First-principles data

Sn2BiTeSe3 (C2) by r2SCAN → mass per unit volume 6.250 g cm⁻³, mean nearest-neighbor separation 2.812 Å, length of lattice vector a 14.30 Å, b 8.207 Å, unit-cell parameter c 10.20 Å, β (conventional cell) 133.9 °
Na2SnMoN4 (I-4) by PET-OMat-S (machine-learned potential) → minimum optical phonon frequency ω_min at the Γ point (imaginary modes negative) 136.6 cm^-1
MnSeO4 (Cmcm), -1.5% biaxial strain in the (001) plane by CHGNet 0.3.0 (machine-learned potential) → V/N 13.7 Å^3/atom [observed: unstrained MnSeO4 (Pnma): volume = 13.39 Å³/atom (diffraction)]
C2H7N3O2 (P-1) by HSE06+D3(BJ) → V/N 7.8 Å^3/atom [observed: volume = 7.98 Å³/atom (293 K, diffraction)]
Sc5In3 (I4/mmm) by MACE-MPA-0 (machine-learned potential) → Voigt–Reuss–Hill shear modulus 35.93 GPa, Young's modulus E in the Hill approximation 89.77 GPa, ΔE relative to P4/mmm -18.76 meV per atom, ν_H 0.249, longitudinal wave velocity of the polycrystalline aggregate 4.596 km s⁻¹, transverse wave speed c_T in a polycrystalline solid 2.657 km s⁻¹
VIr4Pd3 (I4/mmm) by HSEsol → calculated band-gap energy 0.00 eV
In4Ga4Se7Te (P3m1) by r2SCAN+D3(BJ) → m_e* 0.13 m_0
NiPt (P2/m), +3% uniaxial strain along [001], other dimensions held by vdW-DF2 → density of states N(E) averaged over approximately E_F ± 0.4 eV 1.523 states/eV per atom, spin polarisation near the Fermi level -35.61 %, largest single-site spin moment (m_max) 0.681 μ_B [observed: unstrained Ni0.5Pt0.5 (alloy, Fm-3m): ordered moment = 0.28 μB (for Ni, magnetic diffuse neutron scattering)]
Ca2NiZn2 (Immm) by PET-OMat-S (machine-learned potential) (remark: without LO-TO splitting) → maximum zone-center phonon frequency (no LO-TO splitting) 209 cm^-1
tetragonal perovskite PbTiO3, +0.75% shear strain between [110] and [001] by r2SCAN+SOC → directional harmonic mean hole mass ⟨1/m_h*⟩⁻¹ 0.542 m_0, E(ε) − E(0) 0.116 meV per atom, shear stress τ 0.370 GPa
LaTaO4 (Pbca), -1.2% biaxial strain in the (001) plane by HSE06 → largest Ta–ligand distance in the first coordination shell 2.008 Å, strain along the (001) plane normal 1.274 %
CsSrCO3F (P-6m2), -3% biaxial strain in the (11-20) plane by r2SCAN → V/N 17.0 Å^3/atom
Al6N2P3As (P3m1), at 4 GPa by B3LYP → calculated E_g (direct) 0.794 eV
Sc4SiGeS2 (P2/m) by optB88-vdW (remark: doubtful: it includes the strain energy of another functional's geometry) → formation enthalpy -1.45 eV per atom
delafossite ScCuO2 (R-3m), +1.5% biaxial strain in the (0001) plane by PBEsol+U → calculated E_g (direct) 2.771 eV [observed: unstrained ScCuO2 (3-layer polytype, R-3m): optical gap = 3.88 eV (powder, UV-vis absorption spectra)]
Na3BiSe4 (Cmmm) by PBEsol → V/N 25.1 Å^3/atom
WIr2Co (I4/mmm) by PBEsol → ΔE relative to Amm2 56.95 meV per atom, ν_H 0.270, longitudinal wave velocity of the polycrystalline aggregate 5.485 km s⁻¹, transverse wave speed c_T in a polycrystalline solid 3.079 km s⁻¹, Debye temperature Θ_D from the average sound velocity 428.0 K
NiFe8Pt3 (P2/m) by PBEsol → V/N 12.3 Å^3/atom
MnRhAgSn (F-43m) by r2SCAN → V/N 16.6 Å^3/atom
C4H4I2HgN2 (C2/c) by rVV10 → V/N 16.7 Å^3/atom
BiVCl6 (R-3) by PBEsol → net spin moment 0.25 μ_B/atom
NiCuAl2 (Imm2), +3% biaxial strain in the (001) plane, other dimensions held by EAM (force field) (remark: doubtful: it relaxed to a cell whose proportions differ from the given one's by over 8%) → E(ε) − E(0) 13.33 meV per atom, mean in-plane stress (negative in compression) 5.042 GPa
CTi2 (P-3m1) by PBEsol → density of states N(E) averaged over approximately E_F ± 0.2 eV 0.759 states/eV per atom, mean Fermi speed 2.461 10⁵ m/s, Voigt–Reuss–Hill shear modulus 65.13 GPa, Young's modulus E in the Hill approximation 169.3 GPa, elastic tensor component C11 352.3 GPa, elastic tensor component C12 60.71 GPa
CsRbNa4As2 (Pmm2) by MACE-MPA-0 (machine-learned potential) → V/N 33.1 Å^3/atom
CrMoRu6 (P-6m2), +2% uniaxial strain along [11-20] by HSE06 (remark: doubtful: the cell isn't fully relaxed) → density of states N(E) averaged over approximately E_F ± 0.2 eV 0.817 states/eV per atom, E(ε) − E(0) 5.574 meV per atom, σ (uniaxial, tension positive) 7.434 GPa
gamma-CuI (F-43m) by LDA+U → V/N 25.9 Å^3/atom [observed: volume = 29.08 Å³/atom (diffraction)]
K2Sb2TeSe3 (P1) by PET-OMat-S+D3(BJ) (machine-learned potential) → Voigt–Reuss–Hill shear modulus 7.53 GPa, Young's modulus E in the Hill approximation 19.55 GPa, ν_H 0.297, longitudinal wave velocity of the polycrystalline aggregate 2.475 km s⁻¹, transverse wave speed c_T in a polycrystalline solid 1.329 km s⁻¹, Debye temperature Θ_D from the average sound velocity 137.2 K
Zr3MnPd4 (P4/mmm), on the lattice of Ti3MnPd4 by r2SCAN → density of states N(E) averaged over approximately E_F ± 0.2 eV 0.517 states/eV per atom
BiTaSe4 (Pnna) by PBEsol → formation enthalpy -0.38 eV per atom
Bi4P4Se8TeS3 (Pm) by r2SCAN+D3(BJ) (remark: doubtful: it includes the strain energy of another functional's geometry) → formation enthalpy -0.13 eV per atom
In4Bi2Se9 (P-1) by r2SCAN+D3(BJ) → mass per unit volume 6.571 g cm⁻³, mean nearest-neighbor separation 2.723 Å, length of lattice vector a 6.960 Å, b 6.963 Å, unit-cell parameter c 9.854 Å, mean distance between the indium site and the 6 closest atoms 2.809 Å
CoSeS (Pmn2_1), no spin by PBEsol → V/N 15.1 Å^3/atom